Computed values

DFT-PBE predicts that a (110) surface slab of FeRh (iron rhodium) (~11 Å thick, outermost Fe replaced by In) has a magnetic moment of 1.31 μB/atom. DFT-PBEsol gives the (110) face of tetragonal ordered Ga0.5Al0.5N (space group No. 123) (12.4 Å thick) a calculated smallest direct gap of 1.575 eV. DFT (LDA) predicts that a sheet of TiCrBr3Cl3 has a max. atomic spin moment ms of 3.393 Bohr magnetons. MACE-MPA-0 (machine-learned potential) gives rhombohedral InAlCTe (space group No. 160) (remark: doubtful: it relaxed to a cell whose proportions differ from the given one's by over 8%) a compression modulus of 63 GPa. r2SCAN+D3(BJ) gives Bi2IBr (space group C2/m) a calculated Eg of 0.79 eV. As measured, BiBr0.5I0.5 (alloy, C2/m) has a band gap of 0.1 eV (77 K, laser ARPES on cleaved). DFT-PBEsol predicts that a substitutional cadmium impurity at the gallium site (CdGa) (next to 1 As and 3 Sb) in trigonal InGa2SbAs2 (space group No. 156) (x_Cd = 12.5%) has an a of 4.211 Å, a lattice parameter c of 10.48 Å, a ⟨dNN⟩ (dopant site, 4-fold coordination) of 2.674 Å and an atomic volume change ΔΩ/Ω0 of 0.994 %. DFT-PBE gives hexagonal CaNi2Si (space group No. 194) a calculated Eg of 0.00 eV. hybrid DFT (HSE06) gives the (100) surface of GeSc2Te4 (space group I-4m2) (5.8 Å film) a calculated Eg of 1.31 eV. DFT-PBE predicts that neutral arsenic on the indium site (AsIn) (site 1 of 6) in monoclinic In3PAsSb (space group No. 6) (24-atom host supercell) has a calculated gap between the highest occupied and lowest unoccupied levels of 0.000 eV. DFT (LDA) gives a neutral hafnium interstitial (Hf_i) in tetragonal ordered Hf0.75Zr0.25O2 (space group No. 111) (24-atom supercell, elemental reference states) (remark: doubtful: it includes the strain energy of another functional's geometry) a ΔEf of 2.38 eV. DFT-PBE predicts that orthorhombic ordered In0.5Ga0.5N (space group No. 31) has a volume per atom of 13.8 Å3/atom. DFT-PBEsol gives neutral bromine on the iodine site (BrI) in tetragonal ordered RbBr0.5I0.5 (space group No. 123) (32-atom supercell, elemental reference states) a ΔEf of -0.48 eV. DFT-PBEsol gives NaCl-type yttrium antimonide an a of 6.118 Å. In the lab, YSb (Fm-3m) shows a = 6.165 Å (diffraction). revPBE+D3(BJ) predicts that a sheet of InGaS2 (space group R3m) (1 layer) (remark: doubtful) has an electron affinity (EA) of 4.29 eV. RPBE predicts that the (11-20) surface of Ga2Te3 (space group R-3m) (4.1 Å film) has an electron affinity (EA) of 3.84 eV. DFT (LDA) gives a sheet of BiSbSe2Te (space group R3m) (2 layers) a calculated Eg of 0.30 eV. In experiments on bulk BiSbSe2Te (tetradymite solid solution, R-3m), the band gap is 0.3 eV (77 K, scanning tunneling spectroscopy). DFT-PBEsol gives monoclinic Cd3Hg3SeS2Te3 (space group No. 8) a compression modulus of 47 GPa. PET-MAD-S 1.6+D3(BJ) (machine-learned potential) gives tetragonal Bi2OS2 (space group No. 129) a volume per atom of 21.6 Å3/atom. optB88-vdW predicts that the (100) face of tetragonal hafnia (5.3 Å thick) (remark: doubtful: it includes the strain energy of another functional's geometry) has a surface energy σ of 2.16 J/m². rev-vdW-DF2 gives a two-dimensional (2D) nanosheet of monoclinic ordered Sb2S1.5Te1.5 (space group No. 8) (3-layer stack) (remark: doubtful: the gap is so narrow that the bands may be crossed or inverted) a calculated smallest direct gap of 0.064 eV. DFT-PBEsol gives a substitutional bismuth impurity at the tin site (BiSn) in tetragonal CeCoSn (space group No. 129) (x_Bi = 12.5%) a total spin moment ms of the cell of 9.121 Bohr magnetons and a max. atomic spin moment ms of 0.987 Bohr magnetons. MACE-MPA-0 (machine-learned potential) gives the (0001) face of ilmenite-type magnesium metagermanate (18.3 Å thick) a surface energy σ of 1.02 J/m². DFT (r2SCAN) gives a substitutional antimony impurity at the calcium site (SbCa) in rhombohedral Li3CaMnN3 (space group No. 148) (substituted fraction x = 1/4) a total spin moment ms of the cell of 1 Bohr magnetons and a max. atomic spin moment ms of 2.884 Bohr magnetons. DFT (LDA) gives the (100) face of monoclinic Y2Sc2InN5 (space group No. 12) (14.1 Å thick) a mean nearest-neighbour distance of 2.176 Å, a geometric slab thickness excluding atomic radii of 12.82 Å and a shortest interatomic distance of 1.988 Å. LAK gives cubic Ru2P (diruthenium phosphide) (space group No. 225) a DOS near EF (about ±0.4 eV) of 1.080 states/eV per atom. DFT (r2SCAN) gives monoclinic Al5GaP2As3Sb (space group No. 8) a crystal density of 3.686 g/cc, a mean nearest-neighbour distance of 2.426 Å, an a of 14.92 Å, a lattice parameter b of 4.011 Å, a lattice parameter c of 9.601 Å and a conventional unit cell angle β of 105.9 °. DFT-PBE predicts that a substitutional hafnium impurity at the cerium site (HfCe) in trigonal CeCuZnP2 (space group No. 156) (x_Hf = 16.7%) has an a of 3.993 Å, a lattice parameter c of 6.605 Å, a ⟨dNN⟩ (dopant site, 12-fold coordination) of 3.037 Å and an atomic volume change ΔΩ/Ω0 of -2.308 %. DFT-PBEsol gives the (001) face of B20 manganese monosilicide (4.5 Å thick) an E_vac − EF of 4.48 eV. MS2 predicts that tetragonal TiNbO4 (space group No. 119) (remark: doubtful) has a DOS near EF (about ±0.4 eV) of 0.344 states/eV per atom and a spin polarization near EF of 65.72 %. DFT-PBEsol predicts that a substitutional boron impurity at the nitrogen site (BN) in rhombohedral Sr2N (strontium subnitride) (space group No. 166) (x_B = 8.33%) has a DOS near EF (about ±0.4 eV) of 0.454 states/eV per atom. PW91 predicts that tetragonal Ga2AlPAs2 (space group No. 119) has a me* of 0.09 mₑ. DFT-PBEsol gives a substitutional niobium impurity at the molybdenum site (NbMo) in a sheet of ordered W0.5Mo0.5O2 (substituted fraction x = 1/6) (remark: doubtful) a total spin moment ms of the cell of 0.486 Bohr magnetons and a max. atomic spin moment ms of 0.020 Bohr magnetons.